{"compound": "monoclinic XeC2O4F2", "space_group": "C2/m", "system": "P = 1.5 GPa", "method": "r²SCAN+D3(BJ)", "remark": "doubtful", "hole effective mass (harmonic mean over directions) [mₑ]": 4.420}
{"compound": "tetragonal MgScTa", "space_group": "I4mm", "system": "in the MgScZr lattice", "method": "WC", "near-Fermi-level density of states (DOS, window half-width ≈ 0.2 eV) [states/eV per atom]": 0.992, "average band velocity magnitude at EF [10⁵ m/s]": 2.766}
{"compound": "hexagonal NbSe", "space_group": "P63/mmc", "system": "in the NbS lattice", "method": "r²SCAN", "mean nearest-neighbour (NN) spacing [Å]": 2.522, "average nearest-neighbor distance at the 6-coordinate Se site [Å]": 2.522}
{"compound": "rhombohedral TlCrF6", "space_group": "R-3", "system": "(0001) in-plane biaxial strain of +1.5%", "method": "r²SCAN+rVV10", "magnetic moment [Bohr magnetons per atom]": 0.38}
{"compound": "tetragonal ordered In0.4Sc0.2Al0.4N", "space_group": "I-4m2", "method": "r²SCAN", "average electron effective mass [mₑ]": 0.24}
{"compound": "monoclinic Si2CGe", "space_group": "Cm", "system": "(001) in-plane biaxial strain of +1.5%", "method": "r²SCAN", "mean atomic volume [Å³ per atom]": 15.5}
{"compound": "Be2Cl3I", "space_group": "Cm", "method": "MACE-MPA-0+D3(BJ) (machine-learned potential)", "bulk modulus B0 [GPa]": 9}
{"compound": "BiSeBr", "space_group": "P21/m", "method": "PBE0", "theoretical smallest direct gap [eV]": 2.978, "median of the optical transition energies [eV]": 5.520, "observed": "BiSeBr (Pnma): smallest direct gap = 1.54 eV (film, room-temperature photoluminescence peak)"}
{"compound": "monoclinic ZrNiSi3", "space_group": "P2/m", "method": "MACE-MPA-0 (machine-learned potential)", "remark": "without LO-TO splitting", "top zone-centre optical mode [cm-1]": 475}
{"compound": "Al4Co5", "space_group": "I4/mmm", "method": "GAM", "magnetic moment [Bohr magnetons per atom]": 0.73}
{"compound": "hexagonal Mo2CrN", "space_group": "P63/mmc", "method": "HSE06", "magnetic moment [Bohr magnetons per atom]": 0.70}
{"compound": "triclinic C22H14", "space_group": "P-1", "system": "P = 0.5 GPa", "method": "r²SCAN+D4", "theoretical bandgap energy [eV]": 0.57, "observed": "C22H14 (P-1) at ambient pressure: optical gap = 1.78 eV (10 K, reflectance and transmission)"}
{"compound": "trigonal Cd3Hg2ZnS6", "space_group": "P3m1", "method": "TASK", "average electron effective mass [mₑ]": 0.20}
{"compound": "monoclinic Sr4CuAg3Zn2", "space_group": "Cm", "system": "(001) in-plane biaxial strain of +2%", "method": "HSE06", "theoretical bandgap energy [eV]": 0.00}
{"compound": "orthorhombic AgScInAl", "space_group": "Pmmm", "method": "GGA-PBEsol", "E_form [eV per atom]": -0.35}
{"compound": "trigonal Gd2CN2O2", "space_group": "P-3m1", "system": "(0001) in-plane biaxial strain of +1.6%", "method": "HSE06", "maximum spin magnetic moment on a single atom [μB]": 6.846}